{"formula": "C4Hf5N", "sg": "#71", "xc": "PBEsol", "formation energy [eV/atom]": -1.23}
{"formula": "In3Ni4SbSn2", "sg": "#156", "case": "ε_biax = -2.4% in the (0001) plane", "xc": "CHGNet 0.3.0 (machine-learned potential)", "energy relative to the unstrained cell [meV/atom]": 3.926, "mean in-plane stress, positive in tension [GPa]": -1.052}
{"formula": "CoMo8", "sg": "#139", "xc": "PBEsol", "density of states within about 0.2 eV of the Fermi level [states/eV per atom]": 0.886, "spin polarisation near the Fermi level [%]": 0.82, "shear modulus (Hill average) [GPa]": 108.8, "Young's modulus (Hill average) [GPa]": 287.4, "elastic constant C11 [GPa]": 413.0, "elastic constant C12 [GPa]": 194.9}
{"formula": "AlMg2O6Ta", "sg": "#146", "xc": "r2SCAN", "volume [Å³/atom]": 10.0}
{"formula": "BaPtSi3", "sg": "I4mm", "case": "-3% biaxial strain in the (001) plane", "xc": "revTPSS", "density of states within about 0.2 eV of the Fermi level [states/eV per atom]": 0.294, "energy relative to the unstrained cell [meV/atom]": 22.05, "mean in-plane stress, positive in tension [GPa]": -6.367}
{"formula": "Au6Si", "sg": "#123", "xc": "HSE06", "calculated band gap [eV]": 0.00}
{"formula": "Bi2Ir2O7", "sg": "#227", "case": "+1.5% equibiaxial strain in (111), other strain components zero", "xc": "PBEsol", "reflectance at 589 nm [%]": 19.17, "refractive index at 589 nm": 2.497, "extinction coefficient at 589 nm": 0.358, "refractive index at 193 nm": 1.690, "extinction coefficient at 193 nm": 1.624}
{"formula": "CaHfO6Pb2", "sg": "#216", "xc": "mBJ", "onset of strong absorption (10 per μm) [eV]": 4.575, "reflectance at 589 nm [%]": 13.21, "refractive index at 589 nm": 2.142, "extinction coefficient at 589 nm": 0.000, "refractive index at 193 nm": 2.172, "extinction coefficient at 193 nm": 1.152}
{"formula": "Ge4N2PbZn", "sg": "#187", "xc": "rVV10", "volume [Å³/atom]": 18.4}
{"formula": "Cr5Ge2Ti", "sg": "#115", "case": "at p = 12 GPa", "xc": "PET-OMat-S (machine-learned potential)", "volume [Å³/atom]": 11.9}
{"formula": "Co8InGeAl6", "sg": "Fmmm", "xc": "MACE-MPA-0 (machine-learned potential)", "remark": "without LO-TO splitting", "highest zone-center phonon [cm-1]": 351}
{"formula": "ScZr4TiSn4", "sg": "P4/m", "xc": "r2SCAN", "bulk modulus [GPa]": 106}
{"formula": "Al3Hf2Os", "sg": "#194", "xc": "HSE06", "density of states within about 0.4 eV of the Fermi level [states/eV per atom]": 0.465, "shear modulus (Hill average) [GPa]": 104.4, "Young's modulus (Hill average) [GPa]": 258.9, "elastic constant C11 [GPa]": 279.0, "elastic constant C12 [GPa]": 108.4, "elastic constant C13 [GPa]": 98.91}
{"formula": "Co3Ni", "sg": "P63/mmc", "case": "-2.4% uniaxial strain along [1-100]", "xc": "MEAM (force field)", "energy relative to the unstrained cell [meV/atom]": 5.655, "uniaxial stress, positive in tension [GPa]": -6.907}
{"formula": "Sn3Se4", "sg": "P21/c", "xc": "LDA", "calculated band gap [eV]": 0.00}
{"formula": "N2NiOPb3", "sg": "#123", "xc": "SOGGA", "volume [Å³/atom]": 16.6}
{"formula": "CoInRe", "sg": "#107", "xc": "PBEsol+SOC", "density of states within about 0.2 eV of the Fermi level [states/eV per atom]": 0.955, "largest spin moment on one atom [μB]": 0.311, "largest orbital moment on one atom, in size [μB]": 0.022}
{"formula": "Mn3Ni2Pt", "sg": "#51", "xc": "rev-vdW-DF2", "density of states within about 0.4 eV of the Fermi level [states/eV per atom]": 0.782, "spin polarisation near the Fermi level [%]": -25.97, "largest spin moment on one atom [μB]": 3.566}
{"formula": "Mg2O7SrTi2", "sg": "#8", "case": "Cm ordering, 50% unlike pairs", "xc": "LDA", "remark": "doubtful: it includes the strain energy of another functional's geometry", "energy relative to the Imm2 order [meV/atom]": 102.6}
{"formula": "BiTe", "sg": "#225", "xc": "SCAN", "volume [Å³/atom]": 33.1, "measured": "volume 33.85 Å³/atom (diffraction)"}
{"formula": "NiO", "sg": "#225", "case": "ε_biax = +0.8% in the (001) plane", "xc": "r2SCAN", "remark": "not the ground state", "lowest optical phonon at the zone centre (negative if imaginary) [cm⁻¹]": 240.9}
{"formula": "CdPb4S5", "sg": "#166", "xc": "PBEsol", "volume [Å³/atom]": 24.4}
{"formula": "Fe2Si", "sg": "#164", "case": "uniaxial [0001] strain of -1.6%", "xc": "HSE06", "calculated band gap [eV]": 0.00}
{"formula": "Mg6S2SeTe3", "sg": "#157", "case": "+1% equibiaxial strain in (0001), other strain components zero", "xc": "PBEsol", "remark": "doubtful", "hole mass (harmonic mean over directions) [m_e]": 0.471}